First-principles data

| Formula | Space group | System | expt. | Method | Remark | Result |
|---|---|---|---|---|---|---|
| Ir4Co5(110) surface | No. 139 | 11.0 Å slab | - | DFT (PBEsol) | - | calculated energy gap 0.0 eV |
| LaPdAgAl2 | No. 67 | lead replacing aluminum (Pb_Al) (5-fold site), 1/12 substitution | - | PET-OMat-S (machine-learned potential) | - | substitution energy 0.8 eV |
| YRu2GeP | No. 107 | nickel replacing ruthenium (Ni_Ru), 1/10 substitution | - | r2SCAN meta-GGA | - | a-axis length 4.084 Å; c lattice constant 9.834 Å; ⟨d_NN⟩ (dopant site, 4-fold coordination) 2.378 Å; relative change in mean atomic volume -0.942 % |
| RhAg7 | No. 225 | - | - | DFT-LDA | - | formation energy 0.1 eV/atom |
| Sr3Au2Al7 | C2/m | Sn substituting for Al (7-fold site), 1 in 21 | - | MACE-MPA-0 (machine-learned potential) | - | substitution energy -0.1 eV |
| Na2CaPbCl6 | No. 146 | selenium replacing chlorine (Se_Cl) (site 2 of 2), 1/18 substitution | - | r2SCAN meta-GGA | - | substitution energy 3.0 eV |
| pyrochlore yttrium iridate | - | - | - | rev-vdW-DF2 | - | average DOS within approximately ±0.4 eV of the Fermi level 0.431 states/eV per atom |
| Cu4Zn3Al2(10-10) surface | No. 164 | 7.2 Å slab | - | r2SCAN+rVV10 | doubtful: it includes the strain energy of another functional's geometry | surface energy σ 1.4 J m-2 |
| NbMoSi | Pnma | (001) surface, 8.0 Å film | - | r2SCAN+rVV10 | - | average DOS within approximately ±0.2 eV of the Fermi level 0.713 states/eV per atom |
| Li3NdBi2 | No. 164 | - | - | DFT (PBEsol) | - | magnetic moment per atom 0.5 Bohr magnetons per atom |
| Ba3SrPd4Te4 | No. 5 | - | - | MGGAC | - | hole effective mass m_h* harmonically averaged over directions 0.396 m0 |
| ordered Ir2Te1.25S1.75 | No. 1 | - | - | DFT-LDA | doubtful: it includes the strain energy of another functional's geometry | formation energy -0.2 eV/atom |
| B20 ruthenium monosilicide | - | vanadium replacing ruthenium, 1/16 substitution | - | r2SCAN meta-GGA | - | a-axis length 4.706 Å; ⟨d_NN⟩ (dopant site, 13-fold coordination) 2.690 Å; relative change in mean atomic volume 0.057 % |
| TaCu2(11-20) surface | No. 191 | 4.2 Å slab | - | HSE06 hybrid DFT | - | calculated energy gap 0.0 eV |
| CrPt3 | No. 194 | - | CrPt3 (Pm-3m): volume 14.52 Å³/atom (diffraction) | r2SCAN+rVV10 | - | mean atomic volume 15 Å³ per atom |
| Nb3CN2 | No. 71 | neutral niobium vacancy defect (Vac_Nb) (site 1 of 2), 30-atom supercell, referenced to the pure elements | - | DFT (PBEsol) | - | ΔE_f 1.9 eV |
| LaPt4CuGa2 | C2/m | - | - | r2SCAN meta-GGA | - | average DOS within approximately ±0.4 eV of the Fermi level 0.398 states/eV per atom |
| Ca8Y | No. 139 | - | - | SevenNet-0 (machine-learned potential) | without LO-TO splitting | top zone-centre optical mode 141 1/cm |
| Co4Cu5AgAl4 | No. 2 | - | - | MGGAC | - | average DOS within approximately ±0.4 eV of the Fermi level 0.553 states/eV per atom |
| La3AuAg3 | No. 44 | - | - | MACE-MPA-0 (machine-learned potential) | - | formation energy -0.4 eV/atom |
| Tl2MnSnCl6 | R-3 | - | - | DFT (PBEsol) | not the ground state | compression modulus 28 GPa |
| CsRu2As2(101) surface | No. 139 | 3.9 Å slab | - | r2SCAN+D3(BJ)-ATM | - | work function φ 4.1 eV |
| RuCoAl2 | No. 65 | - | - | DFT (PBEsol) | doubtful: it relaxed to a cell whose proportions differ from the given one's by over 8% | compression modulus 203 GPa |
| Mg2NbPd3(101) surface | No. 123 | 8.5 Å slab | - | HSE06 hybrid DFT | - | work function φ 3.8 eV |